| compound | symmetry | case | theory | remark | result | experiment |
|---|---|---|---|---|---|---|
| BiLiRb2 | Cmcm | - | PET-OMat-S (machine-learned potential) | - | lowest optical phonon at the zone centre (negative if imaginary) 35.02 cm⁻¹ | - |
| As4BaCo2Rh2Sr | C222 | - | GGA-PBEsol | - | longitudinal speed of sound in a polycrystal 4.335 km/s; transverse speed of sound in a polycrystal 2.330 km/s; elastic Debye temperature 289.6 K | - |
| Al2BiSbTe4 | P2/m | 2 GPa | MACE-MPA-0 (machine-learned potential) | doubtful: it relaxed to a cell whose proportions differ from the given one's by over 8%; without LO-TO splitting | highest zone-center phonon 251 cm-1 | - |
| NW | Pm-3m | under biaxial strain of +2% in the (001) plane | LAK | - | volume 12.2 Å³/atom | unstrained NW (P-6m2): volume 10.23 Å³/atom (diffraction) |
| Co2Sn3Pb | Fmm2 | at 8 GPa | r2SCAN meta-GGA | - | volume 17.5 Å³/atom | - |
| Mg3O5Sr2 | Immm | +1.6% axial strain in the [001] direction | rigid-ion Morse (force field) | - | lowest optical phonon at the zone centre (negative if imaginary) 62.04 cm⁻¹ | - |
| CaSn2Se3 | Immm | - | optB86b-vdW | - | volume 27.0 Å³/atom | - |
| GaMgPdRh | F-43m | - | optB88-vdW | - | formation energy -0.69 eV/atom | - |
| Sr2CaS3 | P-3m1 | - | WC | - | formation energy -2.41 eV/atom | - |
| CaS3Sn | Pnma | - | PBEsol+D3(BJ) | doubtful: it includes the strain energy of another functional's geometry | formation energy -1.22 eV/atom | - |
| O3PbTi | P21/m | under biaxial strain of +3% in the (100) plane | GGA-PBEsol | - | calculated band gap 2.94 eV | - |
| AlAs4Ga3 | Amm2 | - | GFN1-xTB (tight binding) | - | highest zone-centre vibration of the computed cell 316.7 cm⁻¹ | - |